DFT results

Within DFT-HSE06, the VLuO3 perovskite(100) surface (terminated by 2 O, with Lu beneath, from the bulk band edges) is found to have a valence band maximum below the vacuum level of 5.0 eV.
the ZrLa2S5(011) surface [Pnma] (La-terminated, with S beneath, from the bulk band edges) was studied in DFT-HSE06, where its valence band maximum below the vacuum level equals 4.7 eV.
Within r2SCAN+rVV10, the (100) surface of Ca4GeSe5 [I4] (ending in CaSe over CaSe and CaSe, from the bulk band edges) is found to have a valence band maximum below the vacuum level of 4.6 eV.
The (100) surface of GaRuSbO6 [P42nm] (ending in 3 O over GaRuSb, from the bulk band edges) was studied in DFT-r2SCAN, where its valence band maximum below the vacuum level equals 7.0 eV.
Within DFT-HSE06, the MnBa2S3(101) surface [Pnma] (Mn-terminated, with 2 S beneath, from the bulk band edges) is found to have a valence band maximum below the vacuum level of 5.4 eV.
the AlGaAg2S4(102) surface [I-4] (S-terminated, with Ag2GaAlS2 beneath, from the bulk band edges) was studied in DFT-HSE06, where its valence band maximum below the vacuum level equals 6.7 eV.
the Tl5Te2Cl(110) surface [I4/mcm] (terminated by half a plane of Tl4Te2, with 2 Tl beneath, from the bulk band edges) was studied in DFT-HSE06, where its valence band maximum below the vacuum level equals 4.1 eV.
Within DFT-r2SCAN, the (010) surface of LiTa3O8 [C2/c] (ending in 2 O over 2 O and 2 Ta, from the bulk band edges) is found to have a valence band maximum below the vacuum level of 9.5 eV.
the MoBaOF4(001) surface [Pbcm] (F-terminated, with BaMoF2 beneath, from the bulk band edges) was studied in r2SCAN+U, where its valence band maximum below the vacuum level equals 5.6 eV.
the Zn2Ge3O8(100) surface [C2/m] (Zn-terminated, with 4 O beneath, from the bulk band edges) was studied in DFT-HSE06, where its valence band maximum below the vacuum level equals 7.4 eV.
Within DFT-r2SCAN, the BaAsF10B(100) surface [Pnma] (terminated by 3 F, with F, As and 3 F beneath, from the bulk band edges) is found to have a valence band maximum below the vacuum level of 11.1 eV.
the cubic zinc sulphide(110) surface (ZnS-terminated, with ZnS beneath, from the bulk band edges) was studied in DFT-r2SCAN, where its valence band maximum below the vacuum level equals 6.3 eV. Experimentally, the (110) surface of ZnS (F-43m) has an ionisation energy of 7.5 eV ((110) face, photoemission).
the Cu2CaO4(001) surface [Pmna] (terminated by half a plane of O, with Cu beneath, from the bulk band edges) was studied in DFT-r2SCAN, where its valence band maximum below the vacuum level equals 7.2 eV.
Within r2SCAN+rVV10, the C6H16Ag2Cl4N2(001) surface [P2_1/c] (Cl-terminated, with H beneath, from the bulk band edges) is found to have a valence band maximum below the vacuum level of 6.5 eV.
Within DFT-HSE06, the tavorite vanadium fluorophosphate(111) surface (terminated by O (out of OF), with PO beneath, from the bulk band edges) is found to have a valence band maximum below the vacuum level of 8.7 eV.
the Fe2TlS2(150) surface [Cmcm] (S-terminated, with TlFe2 beneath, from the bulk band edges) was studied in DFT-HSE06, where its valence band maximum below the vacuum level equals 4.5 eV.
Within DFT-r2SCAN, the CrMgCa2N4(010) surface [Pmn2_1] (Ca2N2-terminated, with MgCr beneath, from the bulk band edges) is found to have a valence band maximum below the vacuum level of 3.3 eV.
the orthorhombic lanthanum tantalate(010) surface (O-terminated, with La beneath, from the bulk band edges) was studied in DFT-HSE06, where its valence band maximum below the vacuum level equals 7.2 eV.
the RhSbS(110) surface [P2_13] (S-terminated, with Rh beneath, from the bulk band edges) was studied in DFT-r2SCAN, where its valence band maximum below the vacuum level equals 5.2 eV.
Within DFT-HSE06, the NiCu2SiO5(001) surface [C2/m] (O-terminated, with 2 Cu beneath, from the bulk band edges) is found to have a valence band maximum below the vacuum level of 6.7 eV.
Within DFT-HSE06, the (10-10) surface of CaMn2P2 [P-3m1] (ending in MnP over Ca, from the bulk band edges) is found to have a valence band maximum below the vacuum level of 5.3 eV.
Within DFT-HSE06, the ErO2H2Cl(10-1) surface [P2_1/m] (terminated by Cl (out of OCl), with Er, O (out of OCl) and H beneath, from the bulk band edges) (remark: 4f levels left out) is found to have a valence band maximum below the vacuum level of 9.5 eV.
Within DFT-HSE06, the huntite-type cerium scandium borate(10-11) surface (terminated by 2 O, with Sc beneath, from the bulk band edges) is found to have a valence band maximum below the vacuum level of 6.5 eV.
the Sn2BaO3(111) surface [C2/c] (Sn-terminated, with Ba beneath, from the bulk band edges) was studied in DFT-r2SCAN, where its valence band maximum below the vacuum level equals 3.9 eV.
Within r2SCAN+rVV10, the (001) surface of Hg(NO3)I [Pnma] (ending in I over 2 O, from the bulk band edges) is found to have a valence band maximum below the vacuum level of 6.8 eV.
the CrMnBi2O6(110) surface [P1] (O-terminated, with O, O and 2 Bi beneath, from the bulk band edges) was studied in DFT-HSE06, where its valence band maximum below the vacuum level equals 5.2 eV.
the AgAs3O8(001) surface [C2/m] (terminated by half a plane of Ag, with O beneath, from the bulk band edges) was studied in DFT-r2SCAN, where its valence band maximum below the vacuum level equals 6.0 eV.
Within DFT-HSE06, the Ba5Sb4(100) surface [Cmce] (Sb-terminated, with 2 Ba beneath, from the bulk band edges) is found to have a valence band maximum below the vacuum level of 4.4 eV.
the AlIn2As3(001) surface [I-4m2] (terminated by half a plane of In, with As and In beneath, from the bulk band edges) was studied in r2SCAN+rVV10, where its valence band maximum below the vacuum level equals 4.7 eV.
Within DFT-r2SCAN, the orthorhombic yttrium tungstate(011) surface (terminated by 2 O (out of 3 O), with W (out of WO), O (out of WO), O, O, O, O, O (out of 3 O), O, Y2W2, 6 O, Y2W2, O, 3 O, O, O, O, O, WO, WO, O, O, O, O, 3 O and O beneath, from the bulk band edges) is found to have a valence band maximum below the vacuum level of 8.6 eV.
the Sr2LiNH2(001) surface [Pnma] (terminated by H (out of LiH), with Li (out of LiH) and Sr beneath, from the bulk band edges) was studied in DFT-r2SCAN, where its valence band maximum below the vacuum level equals 4.0 eV.
Within DFT-r2SCAN, the (110) surface of BaYF5 [C2/c] (ending in F over Ba, from the bulk band edges) is found to have a valence band maximum below the vacuum level of 7.8 eV.